[N12-SX] Be2Ge2PSbAs2 (P1), P1 order with 67% unlike pairs (remark: doubtful: a label or description may not fit the structure that was computed): theoretical E_gap = 1.03 eV
[PBEsol+DMFT] Al5 Co1 Gd1 (P4/mmm) (remark: 4f levels left out): theoretical E_gap = 0.00 eV
[evGW@r²SCAN] cubic perovskite rubidium calcium hydride, biaxially strained by +0.8% in the (001) plane: theoretical E_gap = 7.32 eV
[hybrid DFT (HSE06)] GaPO4 (C2/m): theoretical E_gap = 5.03 eV; vs measured: GaPO4 (P3121): band gap 7.1 eV
[SCAN+rVV10] Sc2 Se2 Te1 (Immm), biaxially strained by -1% in the (001) plane: theoretical E_gap = 0.88 eV
[vdW-DF] Al1 Ba1 Cu1 Zn1 (R3m): theoretical E_gap = 0.00 eV
[PBEsol+DMFT] Co2 Ni5 Pt5 (C2/m): theoretical E_gap = 0.00 eV
[DFT (PBEsol)] potassium azide (KN3) (R-3m): theoretical E_gap = 4.32 eV